First-principles data

Calculations on SnMoS4 (space group P-6m2, hexagonal) with vdW-DF-C09 yield a bulk modulus of 58 GPa.
With SevenNet-0 (machine-learned potential), we obtain for La2NiSiO6 (space group P4/mmm, tetragonal) a bulk modulus of 176 GPa.
With Stillinger-Weber (force field), we obtain for ordered ZnSe0.5Te0.5 (space group P3m1, trigonal) a bulk modulus of 78 GPa.
With r²SCAN, we obtain for B6N5P (space group Cm, monoclinic) a bulk modulus of 317 GPa.
With PET-OMat-S (machine-learned potential), we obtain for Ga2CS (space group P3m1, trigonal) a bulk modulus of 76 GPa.
Calculations on antiperovskite Ca3PbO with SevenNet-l3i5 (machine-learned potential) yield a bulk modulus of 61 GPa.
Calculations on InNaO (space group P4/mmm) with RPBE yield a bulk modulus of 39 GPa.
With PET-OMat-S (machine-learned potential), we obtain for LaAg (space group Pm-3m, cubic) a bulk modulus of 48 GPa. As measured, it has a bulk modulus of 48.9 GPa (270 K, from measured elastic constants).
Calculations on Mo3C2Si (space group P63/mmc, hexagonal) with SevenNet-l3i5 (machine-learned potential) yield a bulk modulus of 232 GPa.
With PET-OMat-S (machine-learned potential), we obtain for Ba2Mn2As2O (space group P63/mmc) (remark: not the ground state) a bulk modulus of 50 GPa.
Calculations on Zr4MoN5 (space group R-3m, rhombohedral) with MACE-MPA-0 (machine-learned potential) yield a bulk modulus of 238 GPa.
With MACE-MPA-0 (machine-learned potential), we obtain for GaAl2As3 (space group Cm) (Cm order with 39% unlike pairs) a bulk modulus of 78 GPa.
Calculations on ordered AlP0.75As0.25 (space group R3m, rhombohedral) with PBE+D3(BJ) yield a bulk modulus of 84 GPa.
Calculations on Ga3PAs2 (space group P3m1, trigonal) with LDA yield a bulk modulus of 79 GPa.
With GGA-PBEsol, we obtain for K2PtH4 (space group I4/mmm, tetragonal) a bulk modulus of 18 GPa.
Calculations on STO (space group Pm-3m, cubic) (using the SrHfO3 cell parameters) with GGA-PBE yield a bulk modulus of 78 GPa. Experimentally, unstrained SrTiO3 (cubic perovskite, Pm-3m) has a bulk modulus of 173.3 GPa.